How well do first-principles methods describe Sc2FeRh5B2 (P4/mbm)?

Lattice constant a: calculated: GGA-PBEsol 9.174 Å; GGA-PBE 9.287 Å; r²SCAN 9.27 Å | expt.: 9.268 Å (diffraction); 9.284 Å (298 K)
Lattice constant c: calculated: r²SCAN 3.047 Å; GGA-PBEsol 3.049 Å; GGA-PBE 3.086 Å | expt.: 3.057 Å (diffraction); 3.059 Å (298 K)
Volume: calculated: GGA-PBE 13.3 Å³/atom; r²SCAN 13.09 Å³/atom | expt.: 13.13 Å³/atom (diffraction)